Computed values

PBE+MBD predicts that α-selenium monobromide (scheme: MBD, parts: molecules) has a PBE+MBD volume per atom of 31.60 Å^3/atom and a lattice energy E_latt at the PBE+MBD level of 60.9 kJ/mol. Experimentally, it has a volume of 31.48 Å³/atom (diffraction).
PBE+MBD gives BSF in P3m1 (scheme: MBD, parts: layers) a PBE+MBD volume per atom of 14.10 Å^3/atom and an exfoliation energy in PBE+MBD of 13.3 meV/Å².